First-principles data

Ti2AlC MAX phase / DFT-r2SCAN / volume 13.9 Å³ per atom
Zr2WB2 (space group P4/mbm) / DFT-r2SCAN / enthalpy of formation -0.54 eV/atom
ZnSn2SiO5 (space group P21/c) / r2SCAN+rVV10 / enthalpy of formation -1.97 eV/atom
monoclinic La3Ni2IrO9 (space group C2/c, No. 15) / r2SCAN+U (remark: the magnetic order is undecided) / maximum local magnetic moment 1.66 Bohr magnetons / Js 0.13 T / E(lowest non-FM order) − E(FM) -47 meV per magnetic atom
Fe3S2Cl5 (space group Imm2) / r2SCAN+U+rVV10 / bulk modulus 20 GPa
trigonal Ni2Cu3Bi3 (space group P3, No. 143) / r2SCAN+rVV10 / theoretical density 9.69 g/cc / E_hull (compound itself excluded from the hull) 42 meV per atom / cohesive energy of the solid 3.69 eV/atom / DOS at the Fermi level 0.49 per eV per atom
MnNi3 (space group P63/mmc) / DFT-PBEsol / volume 10.7 Å³ per atom [measured: MnNi3 (Pm-3m): volume = 11.60 Å³/atom (diffraction)]
orthorhombic V2ZnB3 (space group Cmcm, No. 63) / DFT-PBEsol / theoretical density 6.06 g/cc / E_hull (compound itself excluded from the hull) 80 meV per atom / DOS at the Fermi level 0.36 per eV per atom
BeGeW2Te6 (space group P21) / r2SCAN+rVV10 / enthalpy of formation -0.13 eV/atom
GaC (space group P-1) / r2SCAN+rVV10 / volume 14.2 Å³ per atom
monoclinic Ta2Se3 (space group P21/m, No. 11) / r2SCAN+rVV10 / theoretical density 9.97 g/cc / cohesive energy of the solid 5.83 eV/atom / DOS at the Fermi level 0.376 per eV per atom [measured: density = 10.04 g/cm³ (Mo2S3 type, X-ray density, X-ray diffraction)]
hexagonal FeCoP (space group P-62m, No. 189) / r2SCAN with spin-orbit coupling in second variation / orbital magnetic moment of the most magnetic atom (r2SCAN) 0.035 Bohr magnetons
monoclinic Ga3VO6 (space group C2/m, No. 12) / r2SCAN+U (remark: the magnetic order is undecided) / maximum local magnetic moment 1.61 Bohr magnetons / Js 0.23 T
spinel FeV2O4 / HSE06+D3 / calculated smallest valence-to-conduction band separation at the same k-point 2.31 eV / theoretical density 5.01 g/cc / E_hull (compound itself excluded from the hull) -58 meV per atom [measured: density = 4.89 g/cm³ (spinel, X-ray density)]
BaYCuO3 (space group Cmce) / DFT-r2SCAN / volume 16.7 Å³ per atom
rhombohedral CoPd3S (space group R-3c, No. 167), (12-32) face / DFT-PBEsol / surface energy 1.32 J/m²
tetragonal LiNbFe2P2 (space group P4/nmm, No. 129) / DFT-r2SCAN / shear modulus G 68 GPa / E-modulus 171 GPa
monoclinic NbInSn (space group P21/c, No. 14) / DFT-r2SCAN / theoretical density 8.03 g/cc / E_hull (compound itself excluded from the hull) 50 meV per atom / cohesive energy of the solid 4.11 eV/atom / DOS at the Fermi level 0.29 per eV per atom
trigonal InVO4 (space group P3121, No. 152) / DD-RSH-CAM with spin-orbit coupling / calculated energy band gap 7.13 eV
monoclinic SrLaFeMoO6 (space group P21/m, No. 11) / r2SCAN+U / theoretical density 6.26 g/cc / E_hull (compound itself excluded from the hull) 22 meV per atom
monoclinic LaSnTaO6 (space group P21/m, No. 11) / r2SCAN+rVV10 / total magnetic moment per atom 0.00 Bohr magnetons per atom
orthorhombic WB4 (space group Immm, No. 71) / DFT-r2SCAN / total magnetic moment per atom 0.00 Bohr magnetons per atom
monoclinic Sr3C4Te (space group C2/m, No. 12) / derived from diffusion Monte Carlo on cohesion (with LDA's fixed nodes) and from the RPA on formation and cohesion (on r2SCAN's orbitals) / cohesive energy missed by the RPA 0.27 eV/atom
monoclinic ordered RhAs0.8P0.2 (space group P21/c, No. 14) / r2SCAN+rVV10 / enthalpy of formation -0.57 eV/atom
orthorhombic La2Sn2O5 (space group Cmme, No. 67) / r2SCAN+rVV10 / enthalpy of formation -2.63 eV/atom
Ba3NiPd5 (space group Cm) / DFT-r2SCAN / volume 20.9 Å³ per atom
R-MnO2 / a study of an altermagnet's splitting in HSE06 (with r2SCAN's k-mesh correction) (remark: from a coarse k-mesh) / average altermagnetic splitting ⟨ΔE⟩ from HSE06 0.036 eV
tavorite LiNi(SO4)F / r2SCAN+U / theoretical density 3.47 g/cc / E_hull (compound itself excluded from the hull) 1 meV per atom
orthorhombic CrNbO5 (space group Pbcm, No. 57) / r2SCAN+U+rVV10 (remark: the magnetic order is undecided) / maximum local magnetic moment 0.82 Bohr magnetons / Js 0.15 T / E(lowest non-FM order) − E(FM) 0.0 meV per magnetic atom
monoclinic ZrW2N4 (space group C2/m, No. 12) / r2SCAN+rVV10 / theoretical density 10.42 g/cc / cohesive energy of the solid 6.86 eV/atom
BaMo2(P2O7)2 (space group C2/c) / r2SCAN+U / volume 13.3 Å³ per atom [measured: volume = 13.07 Å³/atom (diffraction)]
orthorhombic Ni3Ga2As (space group Pnma, No. 62), (001) face, spin-unpolarized / DFT-r2SCAN / surface energy 1.35 J/m²